Calculated properties

Task: estimate the GGA-PBEsol result for rock-salt strontium selenide (Fm3̄m).
Answer: calculated minimum direct energy gap 2.627 eV
Experiment gives SrSe (Fm-3m) a smallest direct gap of 4.47 eV (NaCl type, single crystal, 2 K, direct gap at X point).

Q: What does GW (G0W0@PBE) give for MgZnO₂ (P4̄m2) (+3.6% shear strain between [100] and [001])?
A: The calculated minimum direct energy gap is 3.868 eV.
Experiment gives MgZnO2 (alloy, P63mc) a band gap of 4.5 eV (film).

Task: estimate the HSE06@PBE result for Cs₃RbF₄ (Cmmm).
Answer: calculated minimum direct energy gap 7.226 eV

Q: What does LDA give for WSeTe (P6₃mc) (+2% uniaxial strain along [11-20], other dimensions held)?
A: The calculated minimum direct energy gap is 1.253 eV.

Q: What does GGA-PBEsol give for tetragonal rutile tin dioxide (+0.75% uniaxial strain along [100])?
A: The calculated minimum direct energy gap is 0.998 eV.
Measurements on SnO2 (P42/mnm) find a band gap of 3.5 eV (n-type electrode).

Task: estimate the HSE06 result for Sr₂HfSnO₆ (I4/m).
Answer: calculated minimum direct energy gap 5.970 eV

Task: estimate the r²SCAN result for ScCu2InO4 (P-3m1) (-1% biaxial strain in the (0001) plane).
Answer: calculated minimum direct energy gap 1.605 eV

Q: What does GFN1-xTB (tight binding) give for GeSi₄C₅ (P3m1) (+1% biaxial strain in the (0001) plane)?
A: The calculated minimum direct energy gap is 2.924 eV.

Q: What does HSE06 give for InTe (P63/mmc)?
A: The calculated minimum direct energy gap is 0.850 eV.
As measured, InTe (P63/mmc) has a band gap of 1.8 eV (film, 2 layers, scanning tunnelling spectroscopy).

Task: estimate the HSE06 result for Na2Pb6BiSbO12 (R-3).
Answer: calculated minimum direct energy gap 2.113 eV

Q: What does HSE06@PBE give for ZrSiO4 (F-43m)?
A: The calculated minimum direct energy gap is 6.455 eV.

Task: estimate the GGA-PBE result for NaCl-type thallium iodide (+0.5% biaxial strain in the (001) plane).
Answer: calculated minimum direct energy gap 2.237 eV
Measurements on unstrained TlI (Cmcm) find a band gap of 2.79 eV.